Task: estimate the DFT-PBE result for Pt3Ni3Al2 in Pmmm.
Answer: DOS near EF (about ±0.2 eV) 0.763 states/eV per atom, spin polarisation of the electronic states near the Fermi level -32.97 % and maximum local spin moment 0.393 μB

Q: What does DFT-r2SCAN give for Pb3HfNb2O9 in #65 (+1.2% (001) biaxial strain)?
A: The atomic volume is 13.8 Å³ per atom.

Q: What does WC give for Y2HfTiO7 in #12 (C2/m chemical order, 0% hetero-pairs)?
A: The atomic volume is 15.3 Å³ per atom.

Q: What does PBEsol+U give for rutile CoF2 (-3.6% equibiaxial strain in (001), other strain components zero)?
A: The total magnetic moment per atom is 0.00 μB/atom.

Q: What does DFT-PBE give for GaAl3PAs3 in #8 (uniaxial strain ε = +1.6% along [010])?
A: The a-axis lattice constant is 13.29 Å, the cell length b is 4.082 Å, the cell length c is 6.916 Å, the calculated density is 3.657 g/cm³, the ⟨dNN⟩ is 2.438 Å and the shortest center-to-vertex distance in the P coordination polyhedron is 2.393 Å.

Task: estimate the DFT (LDA) result for FeNi in Pm-3m (remark: doubtful: it includes the strain energy of another functional's geometry).
Answer: enthalpy of formation 0.15 eV per atom

Task: estimate the DFT-PBEsol result for LaScO3 in #140 (under an applied pressure of 2.5 GPa).
Answer: a-axis lattice constant 5.617 Å, cell length c 8.080 Å, calculated density 6.040 g/cm³, ⟨dNN⟩ 2.128 Å, shortest center-to-vertex distance in the La coordination polyhedron 2.457 Å and maximum first-shell bond length around lanthanum 2.457 Å
When LaScO3 (perovskite, Pnma) at ambient pressure is measured, the density is 5.786 g/cm³ (from unit-cell volume).

Q: What does DFT (LDA) give for Li2PdAg in Fm-3m?
A: The DOS near EF (about ±0.2 eV) is 0.241 states/eV per atom and the avg. Fermi velocity vF is 9.689 10⁵ m/s.

Q: What does PET-OMAD-S (machine-learned potential) give for V5HfCN5 in #156 (remark: without LO-TO splitting)?
A: The highest Γ-point phonon frequency is 699 cm⁻¹.

Task: estimate the DFT-r2SCAN result for ordered Ag2Se0.5Te0.5 in #7 (under an applied pressure of 0.5 GPa).
Answer: atomic volume 21.6 Å³ per atom

Q: What does PBE+D3(BJ) give for In6S2Se3Te4 in #8?
A: The calculated density is 5.721 g/cm³, the ⟨dNN⟩ is 2.648 Å, the a-axis lattice constant is 21.35 Å, the cell length b is 4.188 Å, the cell length c is 10.74 Å and the angle β between the conventional lattice vectors a and c is 114.8 °.

Task: estimate the PBE0 result for Hg4SSeTe2 in #156.
Answer: computed VBM–CBM gap 0.42 eV

Task: estimate the DFT-PBEsol result for GeSiCSn in #25 (under an applied pressure of 12 GPa).
Answer: atomic volume 16.1 Å³ per atom

Q: What does DFT-PBEsol give for Ga2AlN3 in #44?
A: The a-axis lattice constant is 3.153 Å, the cell length b is 9.456 Å, the cell length c is 4.452 Å, the calculated density is 5.215 g/cm³ and the ⟨dNN⟩ is 1.909 Å.

Q: What does PBE+D3(BJ) give for MoSSe in #187 (P-6m2 chemical order, 30% hetero-pairs)?
A: The computed VBM–CBM gap is 0.68 eV.
Measurements on MoSSe (P3m1) find an optical gap of 1.68 eV (film, 1 layer, photoluminescence).

Task: estimate the HSE06@PBE result for ordered W0.5Mo0.5O3 in #99.
Answer: computed VBM–CBM gap 1.81 eV